Compound & Space group & Case & Functional & Result & observed \\
\hline
VAlO3 & R32 & +3% uniaxial strain along [11-20] & GGA-PBEsol & lattice parameter a 4.917 Å; lattice parameter c 13.09 Å; ρ 4.489 g cm⁻³; nearest-neighbor distance averaged over all atoms 1.914 Å; d$_{min}$(V–first shell) 1.952 Å; longest V bond length in the first coordination shell 2.083 Å & - \\
PdPtCo2O4 & C2/m & - & DFT-LDA & lattice parameter a 11.81 Å; cell parameter along the b axis 2.783 Å; lattice parameter c 4.814 Å; ρ 10.24 g cm⁻³; nearest-neighbor distance averaged over all atoms 1.892 Å; conventional-cell β 97.82 deg & - \\
Ga$_{2}$InAs$_{2}$Sb & Imm2, no. 44 & biaxially strained by +1% in the (001) plane & GGA-PBEsol & lattice parameter a 4.232 Å; cell parameter along the b axis 12.79 Å; lattice parameter c 5.885 Å; ρ 5.483 g cm⁻³; nearest-neighbor distance averaged over all atoms 2.523 Å; d$_{min}$(Sb–first shell) 2.648 Å & - \\
Zr$_{3}$Si$_{3}$N$_{8}$ & R3, no. 146 & biaxially strained by +1.2% in the (0001) plane & r2SCAN meta-GGA & lattice parameter a 9.352 Å; lattice parameter c 6.674 Å; ρ 4.631 g cm⁻³; nearest-neighbor distance averaged over all atoms 1.806 Å; d$_{min}$(N–first shell) 1.702 Å; longest N bond length in the first coordination shell 1.978 Å & - \\
Ba4SrZr5O15 & Cmmm & +2.25% biaxial strain in the (001) plane & GGA-PBE & lattice parameter a 6.099 Å; cell parameter along the b axis 30.47 Å; lattice parameter c 4.170 Å; ρ 5.713 g cm⁻³; nearest-neighbor distance averaged over all atoms 2.294 Å; d$_{min}$(Zr–first shell) 2.085 Å & - \\
zirconium(IV) silicate (ZrSiO$_{4}$) & F$\bar{4}$3m, no. 216 & - & GGA-PBEsol & lattice parameter a 8.246 Å; ρ 2.171 g cm⁻³; nearest-neighbor distance averaged over all atoms 1.681 Å & ZrSiO4 (zircon, I41/amd): density 4.7 g/cm³ (mineral) \\
V$_{2}$Pb$_{3}$MgO$_{9}$ & Cm, no. 8 & - & PBE+U & lattice parameter a 5.539 Å; cell parameter along the b axis 16.05 Å; lattice parameter c 5.253 Å; conventional-cell β 94.90 deg & - \\
Sn$_{8}$PtPd & C222, no. 21 & uniaxial [100] strain of +3% & r2SCAN meta-GGA & lattice parameter a 6.667 Å; cell parameter along the b axis 11.53 Å; lattice parameter c 6.348 Å; ρ 8.513 g cm⁻³; nearest-neighbor distance averaged over all atoms 2.820 Å; d$_{min}$(Pd–first shell) 2.821 Å & - \\
HfLi$_{8}$O$_{6}$ & R$\bar{3}$, no. 148 & biaxially strained by +2.4% in the (0001) plane & GGA-PBEsol & lattice parameter a 5.572 Å; lattice parameter c 15.12 Å; ρ 4.045 g cm⁻³; nearest-neighbor distance averaged over all atoms 1.959 Å; d$_{min}$(Li–first shell) 1.916 Å; longest Li bond length in the first coordination shell 2.633 Å & - \\
PbCdI4 & P3m1 & +2.4% biaxial strain in the (0001) plane & PBE+D3(BJ) & lattice parameter a 4.475 Å; lattice parameter c 13.67 Å; ρ 5.795 g cm⁻³; nearest-neighbor distance averaged over all atoms 3.141 Å; d$_{min}$(Pb–first shell) 3.228 Å; longest Pb bond length in the first coordination shell 3.229 Å & - \\
MoSeTe & P3m1 & -0.75% biaxial strain in the (0001) plane & PBE+D3(BJ) & lattice parameter a 3.360 Å; lattice parameter c 26.52 Å; ρ 7.753 g cm⁻³; nearest-neighbor distance averaged over all atoms 2.606 Å; d$_{min}$(Mo–first shell) 2.535 Å; longest Mo bond length in the first coordination shell 2.705 Å & - \\
AgBiO3 & R-3 & +2.4% uniaxial strain along [0001] & r2SCAN meta-GGA & lattice parameter a 5.651 Å; lattice parameter c 16.17 Å; ρ 8.127 g cm⁻³; nearest-neighbor distance averaged over all atoms 2.165 Å; d$_{min}$(O–first shell) 2.118 Å; longest O bond length in the first coordination shell 2.353 Å & unstrained AgBiO3 (R-3): a = 5.641, c = 16.118 Å (neutron powder diffraction); unstrained AgBiO3 (ilmenite-type, R-3): density 8.18 g/cm³ (296 K, from unit cell, neutron powder diffraction) \\
ZnO & P42/mnm & +1% biaxial strain in the (001) plane & GGA-PBEsol & lattice parameter a 5.583 Å; lattice parameter c 3.215 Å; ρ 5.394 g cm⁻³; nearest-neighbor distance averaged over all atoms 1.947 Å; d$_{min}$(Zn–first shell) 1.947 Å; longest Zn bond length in the first coordination shell 2.015 Å & unstrained ZnO (zincite, P63mc): density 5.6 g/cm³ \\
Mg2SnSiN4 & I-4 & +2% biaxial strain in the (001) plane & GGA-PBEsol & lattice parameter a 4.805 Å; lattice parameter c 8.540 Å; ρ 4.235 g cm⁻³; nearest-neighbor distance averaged over all atoms 1.892 Å; d$_{min}$(N–first shell) 1.769 Å; longest N bond length in the first coordination shell 1.769 Å & - \\
θ-Al2O3 & C2/m & - & GGA-PBEsol & lattice parameter a 11.85 Å; cell parameter along the b axis 2.930 Å; lattice parameter c 5.656 Å; ρ 3.554 g cm⁻³; nearest-neighbor distance averaged over all atoms 1.799 Å; conventional-cell β 104.1 deg & a = 11.795, b = 2.91, c = 5.621 Å (powder, diffraction structure refinement, on the paper's own axes), density 3600 kg/m³, or 3.6 g/cm³ (θ, approximate value) \\
AlAgLi$_{2}$ & F$\bar{4}$3m, no. 216 & - & GGA-PBEsol & lattice parameter a 6.227 Å; ρ 4.091 g cm⁻³; nearest-neighbor distance averaged over all atoms 2.696 Å & a = 6.35 Å (diffraction) \\
Hf2WTiO8 & Cmmm & - & DFT-LDA & lattice parameter a 6.638 Å; cell parameter along the b axis 6.729 Å; lattice parameter c 6.131 Å; ρ 8.691 g cm⁻³; nearest-neighbor distance averaged over all atoms 1.983 Å & - \\
Sn$_{3}$S$_{4}$Se$_{2}$ & P$\bar{3}$m1, no. 164 & - & PBE+D3(BJ) & lattice parameter a 3.721 Å; lattice parameter c 17.58 Å; ρ 5.060 g cm⁻³; nearest-neighbor distance averaged over all atoms 2.619 Å; d$_{min}$(S–first shell) 2.597 Å; longest S bond length in the first coordination shell 2.599 Å & - \\
MoRu2Al & Fm-3m & - & GGA-PBEsol & lattice parameter a 6.055 Å; ρ 9.724 g cm⁻³; nearest-neighbor distance averaged over all atoms 2.622 Å & - \\
MnTlGeO$_{4}$ & Pnma, no. 62 & - & PBE+U & lattice parameter a 11.20 Å; cell parameter along the b axis 6.664 Å; lattice parameter c 5.434 Å & - \\
ZrHf$_{2}$N$_{2}$ & R$\bar{3}$m, no. 166 & biaxially strained by +2.4% in the (10$\bar{1}$0) plane & GGA-PBE & lattice parameter a 3.227 Å; lattice parameter c 23.96 Å; ρ 10.78 g cm⁻³; nearest-neighbor distance averaged over all atoms 2.259 Å; d$_{min}$(Zr–first shell) 2.309 Å; longest Zr bond length in the first coordination shell 2.344 Å & - \\
HfSn3S8 & R-3m & -1.5% uniaxial strain along [1-100] & GGA-PBE & lattice parameter a 7.390 Å; lattice parameter c 18.15 Å; ρ 4.547 g cm⁻³; nearest-neighbor distance averaged over all atoms 2.579 Å; d$_{min}$(Hf–first shell) 2.571 Å; longest Hf bond length in the first coordination shell 2.579 Å & - \\
Cu3PS2Se2 & C2 & - & GGA-PBEsol & lattice parameter a 11.65 Å; cell parameter along the b axis 5.288 Å; lattice parameter c 5.302 Å; ρ 5.032 g cm⁻³; nearest-neighbor distance averaged over all atoms 2.206 Å; conventional-cell β 116.3 deg & - \\
V$_{3}$Nb$_{2}$TaN$_{6}$ & Pm, no. 6 & uniaxial [010] strain of -3% & GGA-PBEsol & lattice parameter a 5.665 Å; cell parameter along the b axis 2.759 Å; lattice parameter c 7.413 Å; ρ 8.870 g cm⁻³; nearest-neighbor distance averaged over all atoms 2.089 Å; d$_{min}$(Nb–first shell) 2.106 Å & - \\